DFT results

## ZnScO (space group P-3)
r2SCAN results
ΔHf: -2.2 eV per atom

## TaW2Ge (space group P4/mmm)
r2SCAN results
ΔHf: -0.1 eV per atom

## CdI2-type germanium disulphide
vdW-DF-cx results
ΔHf: -0.3 eV per atom
experimental value: GeS2 (P21/c): formation enthalpy = -125 kJ/mol (at 298 K, by fluorine bomb calorimetry)

## TiW2O6 (space group P-421m)
r²SCAN+U results
ΔHf: -2.4 eV per atom

## ordered InTe0.5Se2.5 (space group P-3m1, No. 164)
r²SCAN+rVV10 results
ΔHf: -0.4 eV per atom

## NbOF (space group R-3m, No. 166)
r2SCAN results
ΔHf: -2.6 eV per atom

## V5CrGa3N3 (space group P31m)
r2SCAN results
ΔHf: -0.8 eV per atom

## silver zinc ruthenium oxide Ag2ZnRuO4 (space group C2/m, No. 12)
r2SCAN results
ΔHf: -0.9 eV per atom

## RhGaFeCuO5 (space group P3m1, No. 156)
r²SCAN+U+rVV10 results
ΔHf: -1.4 eV per atom

## indium vanadium selenide In7V4Se14 (space group P3, No. 143)
r2SCAN results
ΔHf: -0.7 eV per atom

## Pt3B2 (space group R-3c)
r2SCAN results
ΔHf: -0.2 eV per atom

## Mg-Ni-Al compound MgNiAl5 (space group P2/m, No. 10)
r2SCAN results
ΔHf: -0.2 eV per atom